Calculated properties

KBiHf₂O₆ in Amm2, No. 38 (at p = 8 GPa) was studied in DFT-PBEsol, where its calculated smallest direct gap equals 4.019 eV.
PbSn₂C₃ in P3m1, No. 156 (-2% axial strain in the [0001] direction) was studied in HSE06@PBE, where its calculated smallest direct gap equals 0.730 eV.
wurtzite ZnTe in P63mc (at 2 GPa) was studied in DFT (LDA), where its calculated smallest direct gap equals 1.548 eV. When ZnTe (P63mc) is measured, the band gap is 2.3 eV (nanostructure, micro-photoluminescence of single nanowires at room temperature).
Within DFT-HSE06, geikielite (MgTiO₃) is found to have a calculated smallest direct gap of 5.458 eV. Measurements on it find a band gap of 3.7 eV (geikielite).
Cu₂GaBS₄ in I-4, No. 82 was studied in PBE+D3(BJ), where its calculated smallest direct gap equals 1.840 eV.
TiSiO₄ in F-43m, No. 216 (in the unit cell of SnSiO₄) was studied in B3LYP, where its calculated smallest direct gap equals 5.697 eV.
Within MS2, InAlP₂ in P-4m2, No. 115 is found to have a calculated smallest direct gap of 1.779 eV. In experiments on In0.5Al0.5P (zincblende random alloy, F-43m), the smallest direct gap is 2.6 eV (film, low-temperature optical absorption).
Within DFT-r2SCAN, alpha-WO₃ in P4/ncc, No. 130 is found to have a calculated smallest direct gap of 1.480 eV. Experiment gives WO3 (P21/c) a smallest direct gap of 3.5 eV (direct optical gap, photoelectrochemical).
ScGaAlN₃ in P3m1, No. 156 was studied in PBE0, where its calculated smallest direct gap equals 4.021 eV.
SrBi2Ta2O9 in I4/mmm (at 2 GPa) was studied in DFT-r2SCAN, where its calculated smallest direct gap equals 3.145 eV. In experiments on SrBi2Ta2O9 (Cmc21) at ambient pressure, the band gap is 3.94 eV (photoconductivity).
Within DFT-r2SCAN, SbNb₂AsO₁₀ in Pm, No. 6 is found to have a calculated smallest direct gap of 0.697 eV.
Within GW (G₀W₀@PBE), HfSiC₂ in P3m1, No. 156 is found to have a calculated smallest direct gap of 1.622 eV.